First-principles data

With PET-OMAD-S (machine-learned potential), we obtain for Cd7 Mg1 Se3 Te5 (Cm) a bulk modulus K of 43 GPa. Calculations on In1 Te1 (C2/m) with PET-OMAD-S+D3(BJ) (machine-learned potential) (remark: doubtful: it relaxed to a cell whose proportions differ from the given one's by over 8%) yield a bulk modulus K of 53 GPa. In the lab, In1 Te1 (I4/mcm) shows a bulk modulus of 28.7 GPa (high-pressure diffraction). Calculations on Al1 Ga1 P1 Sb1 (P3m1) with PET-OMat-S (machine-learned potential) yield a bulk modulus K of 57 GPa. With r²SCAN, we obtain for zinc-blende GaSb (F-43m) a bulk modulus K of 52 GPa. When it is measured, the bulk modulus is 56.14 GPa (298 K, isothermal). Calculations on Al1 Ga2 N4 Sc1 (P-42m) with PET-OMat-S (machine-learned potential) yield a bulk modulus K of 160 GPa. With MACE-MPA-0 (machine-learned potential), we obtain for cubic PbZrO3 (Pm-3m) a bulk modulus K of 160 GPa. Experiment gives PbZrO3 (orthorhombic (I), Pbam) a bulk modulus of 154 GPa (Birch-Murnaghan fit with K' fixed at 4, high-pressure X-ray diffraction). With MACE-MPA-0 (machine-learned potential), we obtain for tetragonal rutile VO2 a bulk modulus K of 209 GPa. Experiment gives VO2 (monoclinic M1, P21/c) a bulk modulus of 194 GPa (single crystal, 300 K, single-crystal XRD equation of state). With GGA-PBEsol, we obtain for Lu2 O7 Si2 (P21/m) a bulk modulus K of 118 GPa. Calculations on CrP (P63/mmc) (started as NiAs type) with r²SCAN yield a bulk modulus K of 204 GPa. Calculations on Nb1 P2 Ta1 (Imm2) (Imm2 ordering, 17% unlike pairs) with PET-OMAD-S (machine-learned potential) yield a bulk modulus K of 189 GPa. With DFT-LDA, we obtain for Cl6 Ni1 Sn1 (R3) a bulk modulus K of 25 GPa. Calculations on Ba2 Be1 O3 (Cmce) with MACE-MPA-0 (machine-learned potential) yield a bulk modulus K of 80 GPa. Calculations on SrCaTi2O6 (Fm-3m) with GGA-PBEsol yield a bulk modulus K of 188 GPa. With MACE-MPA-0 (machine-learned potential), we obtain for As1 Mn2 P1 (Pmn21) a bulk modulus K of 115 GPa. Calculations on Sc2LuAlO6 (R3) with r²SCAN yield a bulk modulus K of 195 GPa. Calculations on Al1 In1 P1 Sb1 (P3m1) with GGA-PBE yield a bulk modulus K of 52 GPa. Calculations on Cu1 Ga1 O2 (R3m) with SevenNet-l3i5 (machine-learned potential) yield a bulk modulus K of 101 GPa. Experimentally, Cu1 Ga1 O2 (delafossite, R-3m) has a bulk modulus of 202 GPa (powder). Calculations on In4AlN5 (R3m) with PET-MAD-S 1.6 (machine-learned potential) yield a bulk modulus K of 148 GPa. Calculations on L12 CuPt3 (Pm-3m) with GGA-PBE yield a bulk modulus K of 224 GPa. With GGA-PBEsol, we obtain for In5Sn (R32) a bulk modulus K of 45 GPa. With MACE-MPA-0 (machine-learned potential), we obtain for NaPt2S3 (R-3m) a bulk modulus K of 41 GPa. Calculations on Ru (Fm-3m) with r²SCAN yield a bulk modulus K of 334 GPa. In the lab, Ru (P63/mmc) shows a bulk modulus of 320.8 GPa (298 K, isothermal). With SevenNet-0 (machine-learned potential), we obtain for Pb2 S2 Ti3 (R-3m) a bulk modulus K of 70 GPa. Calculations on Al1 Ga3 N6 Sc2 (Pm) with MACE-MPA-0 (machine-learned potential) yield a bulk modulus K of 205 GPa.